Within r²SCAN, CRe2 (P63/mmc, No. 194) is found to have a theoretical density of 18.48 g/cc, a decomposition energy (negative if stable) of -30 meV atom⁻¹, a cohesive energy per atom of 7.65 eV/atom and a density of states at the Fermi energy of 0.24 per eV per atom. Ba3CrO6 (Cmc21, No. 36) was studied in r²SCAN+U, where its theoretical density equals 4.61 g/cc and its decomposition energy (negative if stable) equals 19 meV atom⁻¹. NiRh2S4 (C2/m, No. 12) (j: 0.0, double counting: fixed, bands: pbesol, kelvin: 600) was studied in PBEsol+DMFT at 600 K with J = 0 eV and a fixed double counting, where its magnetic-ion share of the DMFT DOS at the gap edge where that share is smaller (0 if gapless or if a wide band sets the gap) equals 0.00 %. Mn2Pd3Sn (C2/m, No. 12) was studied in r²SCAN (remark: the magnetic order is undecided), where its maximum on-site magnetic moment equals 4.19 Bohr magnetons, its Js equals 0.00 T, its Fermi-level spin polarization magnitude equals 0.00 % and its magnetic energy difference ΔE = E_other − EFM (lowest-energy other order) equals -25 meV per magnetic atom. Within r²SCAN, rock-salt lanthanum nitride (Fm-3m, No. 225) is found to have a net magnetic moment μ of 0.00 μB/atom. Within r²SCAN, the CoFe3 (201) surface (P4/mmm, No. 123) is found to have a WF of 3.95 eV. CrReOF5·4H2O (P21) was studied in the RPA on the spins' coupling (on r²SCAN+U's orbitals) (remark: too small to rank the orders), where its RPA energy gain of ferromagnetic over antiparallel alignment equals 0.0 meV per magnetic atom. Ca2ZrF8 (I-42m) was studied in r²SCAN, where its average volume per atom equals 13.8 Å^3/atom. Within r²SCAN, CuInS4Si (I-4, No. 82) is found to have an average volume per atom of 21.8 Å^3/atom. Within r²SCAN, dhcp lanthanum is found to have an average volume per atom of 37.3 Å^3/atom. When La (P63/mmc) is measured, the volume is 37.42 Å³/atom (diffraction). Within r²SCAN+U, GaCrF6 (R-3) is found to have a K0 of 43 GPa. CoEr2Ge4Ru3 (P-4m2, No. 115) was studied in r²SCAN, where its modulus of rigidity (G) equals 66 GPa and its Young modulus equals 172 GPa. Ca6MnN5 (P63/mcm) was studied in r²SCAN, where its critical shear strain γc at peak stress equals 35 % and its peak shear stress of the perfect crystal on (001) along the a axis equals 8.36 GPa. Within r²SCAN, SrMg4Ge3 (P4/mmm) is found to have an average volume per atom of 22.6 Å^3/atom. Al2Te2Se (Imm2) was studied in r²SCAN+rVV10, where its average volume per atom equals 29.8 Å^3/atom. LiNa2P (P63/mmc, No. 194) was studied in r²SCAN+rVV10, where its heat of formation equals -0.58 eV/atom. Within r²SCAN, B5Ca2Ru3 (C2, No. 5) is found to have an average volume per atom of 13.8 Å^3/atom. Within self-consistent phonons (a learned potential corrected by r²SCAN, on DFT's structure as the potential relaxed it when warm), aluminum arsenate (I-4, No. 82) (temperature: 300) is found to have a SCPH lowest static phonon frequency of the superlattice at room temperature with an interatomic potential corrected to the r2SCAN level of 42 cm-1, a lowest static phonon frequency among unit-cell-doubling modes at room temperature from SCPH using an r²SCAN-corrected interatomic potential of 42 cm-1, a static ω(Γ) of the lowest optical branch at room temperature (SCPH, ML potential corrected to r2SCAN) of 142 cm-1, a SCPH static frequency of the lowest Γ-point optical mode (if polar) at room temperature with an r2SCAN-corrected MLIP of 142 cm-1, a degree of anharmonicity at room temperature with zero-point vibrations included (SCPH, ML potential corrected to r2SCAN) of 0.22 and a vibrational free energy at room temperature from SCPH with an r2SCAN-corrected potential of 61.3 meV atom⁻¹. Within r²SCAN+rVV10, CdCu2S2SiTe2 (Fmm2, No. 42) is found to have a theoretical density of 5.31 g/cc, a decomposition energy (negative if stable) of 73 meV atom⁻¹ and a cohesive energy per atom of 3.55 eV/atom. Within r²SCAN, CoIn2 (Fm-3m, No. 225) is found to have a heat of formation of 0.13 eV/atom. BaHg4Mg6 (P-6m2, No. 187) was studied in r²SCAN, where its average volume per atom equals 23.8 Å^3/atom. Within the RPA on the spins' coupling (on r²SCAN+U's orbitals), cubic perovskite O3RbU (u: 2.0) is found to have a RPA energy gain of ferromagnetic over antiparallel alignment of 5 meV per magnetic atom and a J_RPA for the M–X–M superexchange path of 0.900 meV. Within r²SCAN+U, manganese tellurite (Pnma, No. 62) is found to have a net magnetic moment μ of 0.00 μB/atom. AgGaSTe (Cc, No. 9) was studied in HSE06, with r²SCAN's spin-orbit correction, where its calculated cell absorber Eg equals 1.58 eV.